With GGA-PBE, we obtain for Fe2Se3 (iron(III) selenide) (space group Pmmn, no. 59) a density of 4.57 g/cm^3, an energy relative to competing phases of 121 meV atom⁻¹, a cohesive energy per atom of 3.76 eV/atom and an electronic density of states at the Fermi level N(E_F) of 0.29 per eV per atom. With r²SCAN+rVV10, we obtain for Br6GaNb (space group R-3, no. 148) a magnetic moment of 0.00 μB/atom. With r²SCAN, we obtain for Cr4Ge4Zr3 (space group I4/mmm, no. 139) a density of 6.88 g/cm^3, a cohesive energy per atom of 4.71 eV/atom and an electronic density of states at the Fermi level N(E_F) of 0.406 per eV per atom. Calculations on Ba2BiHoO6 (space group Fm-3m, no. 225) with GGA-PBE yield a density of 7.61 g/cm^3 and an energy relative to competing phases of 10 meV atom⁻¹. Calculations on BrHg4O3 (space group P-1, no. 2) with r²SCAN+rVV10 yield a calculated bandgap of 1.00 eV. Calculations on K2O10SbV3 (space group Pna2_1, no. 33) with r²SCAN+U yield a calculated bandgap of 1.36 eV. Calculations on Ga3LuZr2 (space group Cmcm, no. 63) with r²SCAN yield a ΔH_f of -0.70 eV/atom. With GGA-PBEsol, we obtain for RbAg6Sb3 (space group Cm) a mean atomic volume of 26.4 Å³ per atom. With r²SCAN+rVV10, we obtain for S3SiTl2 (space group P-1, no. 2) a ΔH_f of -0.66 eV/atom. With r²SCAN, we obtain for C3Cu2N3Tl (space group Cm, no. 8) a magnetic moment of 0.00 μB/atom. With r²SCAN+rVV10, we obtain for Au2GdMg (space group Fm-3m, no. 225) a density of 11.57 g/cm^3, an energy relative to competing phases of -16 meV atom⁻¹, a cohesive energy per atom of 4.18 eV/atom and an electronic density of states at the Fermi level N(E_F) of 0.49 per eV per atom. Calculations on CaCu2GdGe2 (space group P-3m1, no. 164) with r²SCAN yield a magnetic moment of 0.00 μB/atom. With GGA-PBE, we obtain for B2Fe5Si (space group I4/mcm, no. 140) a magnetic moment of 1.08 μB/atom. Measurements on it find a saturation moment per atom of 1.133 μB (tetragonal Cr5B3 type, ceramic, 5 K, SQUID magnetometry). Calculations on HLa2LiO3 (space group Immm, no. 71) with G0W0 with the Bethe-Salpeter equation (from r²SCAN) (remark: estimated for the indirect exciton, with the direct one at 4.29 eV) yield a calculated G0W0+BSE optical gap of 3.53 eV. With r²SCAN+U, we obtain for F5K2Ni (space group Pbam, no. 55) a density of 3.29 g/cm^3 and an energy relative to competing phases of 34 meV atom⁻¹. Calculations on CdMgMnTe3 (space group P3m1, no. 156) with r²SCAN yield a density of 4.74 g/cm^3, an energy relative to competing phases of 5 meV atom⁻¹ and a cohesive energy per atom of 2.87 eV/atom. Calculations on LiLa2TaO6 (space group C2/m) with an optimally tuned hybrid (PBE-based, with a spin-orbit correction) yield an offset of the lowest direct gap above the band gap, calculated with the optimally tuned hybrid of 0.14 eV. With r²SCAN+U+rVV10, we obtain for CaFe2Br6 (space group Pnnm) a magnetic moment of 0.00 μB/atom. Calculations on HfO5W (space group Cmcm, no. 63) with GGA-PBE yield a density of 5.28 g/cm^3, an energy relative to competing phases of -8 meV atom⁻¹ and a cohesive energy per atom of 7.08 eV/atom. With r²SCAN, we obtain for Ge4N6Sr (space group Cm, no. 8) a ΔH_f of -0.35 eV/atom. Calculations on Mn6NZn2 (space group I4/mmm, no. 139) with r²SCAN yield a bulk modulus B_0 of 81 GPa. Calculations on GaPd3 (space group I4/mcm, no. 140) with GGA-PBE yield a bulk modulus B_0 of 153 GPa. With r²SCAN+rVV10, we obtain for MnP2Zn2 (space group Fdd2, no. 43) a largest atom-resolved magnetic moment of 3.90 μB, a saturation magnetization of 0.00 T and a lowest energy among non-FM spin configurations, referenced to FM of -185 meV per magnetic atom. Calculations on Li5Cu3S4 (space group P-42m) with r²SCANh yield a calculated minimum direct band gap of 2.86 eV, a density of 3.37 g/cm^3 and an energy relative to competing phases of 23 meV atom⁻¹.